Calculated properties

r²SCAN+rVV10 gives BaMgCdAs₂ [#156] a number of 5p electrons per barium atom in filled states of 6.0, a barium 5p band centre (filled states only, valence band top at zero) of -13.19 eV, a number of 4d electrons per cadmium atom in filled states of 10, a cadmium 4d band centre (filled states only, valence band top at zero) of -8.55 eV, a number of 4s electrons per arsenic atom in filled states of 1.8 and an arsenic 4s band centre (filled states only, valence band top at zero) of -10.09 eV. r²SCAN gives Pt₂PdGe [#12] a ΔH_f of -0.4 eV per atom. r²SCAN+rVV10 shifted to the HSE06 gap predicts that Bi₂Hg₃S₂Cl₈ [#12] has a static refractive index n(0) of 2.21, an electronic contribution to the dielectric constant of 4.88, a n(589 nm) of 2.30, a long-wavelength refractive-index anisotropy of 0.087, a birefringence (λ = 589 nm) of 0.098 and an Abbe no. of 18. r²SCAN+rVV10 gives (NH₄)₂CdNi(SCN)₆ [#14] a V/N of 15 Å^3/atom. In experiments on (NH4)2CdNi(SCN)6 (P21/c), the volume is 15.02 Å³/atom (90 K, diffraction). r²SCAN+rVV10 shifted to the HSE06 gap predicts that Cd₂PoSe [#115] has a static refractive index n(0) of 2.97, an electronic contribution to the dielectric constant of 8.81, a n(589 nm) of 2.97, a long-wavelength refractive-index anisotropy of 0.096, a birefringence (λ = 589 nm) of 0.003 and a direct absorption edge (α = 1 μm⁻¹) of 0.57 eV. r²SCAN predicts that NaBiS₂ [#166] has a d_NN(Bi–S) of 2.84 Å and a d_NN(Na–S) of 2.92 Å. r²SCAN predicts that MgRuCuZn [#47] has an unscreened Drude plasma frequency ħω_p of 4.67 eV, a lowest principal unscreened plasma frequency of 3.38 eV, a lowest plasmon energy of 15.77 eV, an opaque-surface solar absorptance α_sol of 46 %, a T_vis of a 10 nm film of 21 % and a width of the photon-energy range with hyperbolic dispersion of 0.00 eV. r²SCAN+rVV10 predicts that Cs3Na2CuAs2 [P63/mmc] has an average Cs Bader charge of 0.62 e, an average Na Bader charge of 0.78 e, an average Cu Bader charge of -0.19 e and an average As Bader charge of -1.62 e.